G0W0@r2SCAN gives Cd(HCO2)(OH) (Pmn21) (start: r²SCAN) a least direct gap by G0W0 from r2SCAN of 5.90 eV and an excess of the least direct gap over the band gap by G0W0 from r2SCAN of 0.00 eV.
r2SCAN+rVV10 gives KCd4V3O12 (potassium cadmium vanadium oxide) (C2/c) a volume of 13.8 Å³ per atom.
r2SCAN+rVV10 predicts that RbB2F7 (C2) has a static permittivity of 3.8.
PBEsol gives CaNiBN (P4/nmm) a resistivity at 300 K of 41.7 μΩ cm.
PBE0 gives VTlTeO5 (Cc) a band gap by PBE0 of 4.21 eV.
a learned potential, quasi-harmonic to first order, on a structure that the potential relaxed and DFT didn't gives LaPt3P (P4/nmm) a thermal expansion along c at 300 K by a learned potential of -1.3 10⁻⁶/K.
r2SCAN+rVV10 gives Te7O12F4 (C2) a density of 5.56 g/cm³, an energy above competing phases of 36 meV/atom and a cohesive energy of 3.76 eV/atom.
r2SCAN gives Au5Hg intermetallic (C2/m) a volume of 18.1 Å³ per atom.
r2SCAN gives MgIn2S4 (magnesium indium sulfide) (I-4) a mean electron mass of 0.28 electron masses.
r2SCAN predicts that CaMn2As2 (calcium manganese arsenide) (P63/mmc) has a density of 4.60 g/cm³, an energy above competing phases of 34 meV/atom and a cohesive energy of 3.74 eV/atom.
r2SCAN gives LiRhBeGe (lithium rhodium beryllium germanide) (F-43m) a density of 6.61 g/cm³, an energy above competing phases of 127 meV/atom, a cohesive energy of 4.07 eV/atom and a states at Fermi level of 0.35 per eV per atom.
r2SCAN, of the electrons alone, at long wavelengths gives CsSbF6 (R-3) a refractive index of 1.426 and a birefringence of 0.012. Experimentally, CsSbF6 (R-3) has a refractive index of 1.406 (powder, at 589 nm, along c, grain immersion in white light).